Simulation summary

crystal & space group & theory & result & expt. \\
\hline
V₃SCl₇ & Cm, no. 8 & hybrid DFT (HSE06) & theoretical least direct gap 2.58 eV & - \\
RbTlMgF₆ & Imma, no. 74 & hybrid DFT (HSE06) & theoretical least direct gap 5.18 eV; theoretical band gap with spin-orbit coupling 5.03 eV; theoretical least direct gap with spin-orbit coupling 5.17 eV & - \\
NaMg4As3 & R-3m & hybrid DFT (HSE06) & theoretical least direct gap 1.63 eV; theoretical band gap with spin-orbit coupling 1.55 eV & - \\
Ca₆N₃IBr₂ & P3̄m1, no. 164 & DFT (r2SCAN) & theoretical least direct gap 2.81 eV; theoretical band gap with spin-orbit coupling 2.57 eV & - \\
CsGdSe₂ & R3̄m, no. 166 & hybrid DFT (HSE06) & theoretical least direct gap 2.72 eV & - \\
AgCrTiS₄ & P2/m, no. 10 & hybrid DFT (HSE06) & theoretical least direct gap 0.70 eV & - \\
Na₃Cr₂PaS₆ & C2/m, no. 12 & hybrid DFT (HSE06) & theoretical least direct gap 0.87 eV & - \\
Li₂CaHfSe₄ & P2/m, no. 10 & DFT (r2SCAN) & theoretical least direct gap 1.12 eV; theoretical band gap with spin-orbit coupling 1.02 eV & - \\
manganochromite (manganese chromite) & - & hybrid DFT (HSE06) & theoretical least direct gap 3.98 eV & band gap 2.5 eV (single crystal, 10 K, optical conductivity onset from reflectivity) \\
C₆H₁₄Mn₂N₂O₁₀P₂ & P2₁/c, no. 14 & hybrid DFT (HSE06) & theoretical least direct gap 3.83 eV & - \\
chromium(III) selenide (Cr₂Se₃) & R3̄m, no. 166 & hybrid DFT (HSE06) & theoretical least direct gap 1.33 eV & - \\
scandium carbodiimide (Sc₂(CN₂)₃) & C2/m, no. 12 & hybrid DFT (HSE06) & theoretical least direct gap 3.31 eV; theoretical band gap with spin-orbit coupling 2.90 eV & - \\
Bi3(TeO6)(BO3) & P63 & hybrid DFT (HSE06) & theoretical least direct gap 4.14 eV; theoretical band gap with spin-orbit coupling 3.58 eV; theoretical least direct gap with spin-orbit coupling 3.65 eV & - \\
AgMgNiF6 & C2/c & r2SCAN+U & theoretical least direct gap 0.55 eV & - \\
PbVOBr₄ & C2, no. 5 & hybrid DFT (HSE06) & theoretical least direct gap 2.69 eV; theoretical band gap with spin-orbit coupling 2.63 eV & - \\
C₇H₃N₂NaO₆ & P3₁21, no. 152 & hybrid DFT (HSE06) & theoretical least direct gap 3.60 eV; theoretical band gap with spin-orbit coupling 3.57 eV & - \\